Calculated properties

## NaSn2As2 [R-3m], -0.75% strain applied along the [1-100] axis
r2SCAN meta-GGA results
volume: 25.9 Å³ per atom
expt.: unstrained NaSn2As2 (R-3m): volume 25.55 Å³/atom (diffraction)

## CdMn2Rh3 [P4/mmm]
PET-OMat-S (machine-learned potential) results
remark: without LO-TO splitting
highest zone-center phonon frequency: 254 cm⁻¹